{"formula": "TlInS2-II", "sg": "No. 166", "xc": "PET-OMAD-S (machine-learned potential)", "volume [Å³/atom]": 23.4, "observed": "volume 23.39 Å³/atom (diffraction)"}
{"formula": "TaMo3", "sg": "No. 221", "xc": "r2SCAN", "volume [Å³/atom]": 16.6}
{"formula": "wurtzite InN", "sg": "P63mc", "case": "-1.2% biaxial strain in the (0001) plane", "xc": "TPSS", "volume [Å³/atom]": 15.8, "observed": "unstrained InN (P63mc): volume 15.39 Å³/atom (diffraction)"}
{"formula": "Al3GaN4", "sg": "P-4m2", "xc": "PET-OMAD-S (machine-learned potential)", "volume [Å³/atom]": 10.7}
{"formula": "GaN", "xc": "PBE+rVV10L", "volume [Å³/atom]": 11.7, "observed": "volume 11.52 Å³/atom (diffraction)"}
{"formula": "ScAlN2", "sg": "No. 129", "case": "(001) in-plane biaxial strain of +2.4%", "xc": "PBEsol", "volume [Å³/atom]": 10.2}
{"formula": "HfIr3", "sg": "No. 221", "case": "(001) in-plane biaxial strain of +2.4%", "xc": "PBEsol", "volume [Å³/atom]": 15.5, "observed": "unstrained HfIr3 (Pm-3m): volume 15.13 Å³/atom (diffraction)"}
{"formula": "C15 ZrZn2", "sg": "Fd-3m", "case": "-2% uniaxial strain along [001]", "xc": "LDA", "volume [Å³/atom]": 15.5, "observed": "unstrained ZrZn2 (Fd-3m): volume 16.86 Å³/atom (diffraction)"}
{"formula": "Y2C", "sg": "No. 166", "case": "under 4.5 GPa", "xc": "PET-OMAD-S (machine-learned potential)", "volume [Å³/atom]": 20.5, "observed": "Y2C (R-3m) at ambient pressure: volume 22.71 Å³/atom (diffraction)"}
{"formula": "CaRh2P2", "sg": "No. 139", "xc": "PBEsol", "volume [Å³/atom]": 15.3}
{"formula": "CaC2", "sg": "No. 139", "case": "(100) in-plane biaxial strain of +0.8%", "xc": "r2SCAN", "volume [Å³/atom]": 16.2, "observed": "unstrained CaC2 (P-1): volume 16.32 Å³/atom (diffraction)"}
{"formula": "wurtzite CdTe", "sg": "No. 186", "xc": "LDA", "volume [Å³/atom]": 33.1, "observed": "CdTe (F-43m): volume 34.01 Å³/atom (diffraction)"}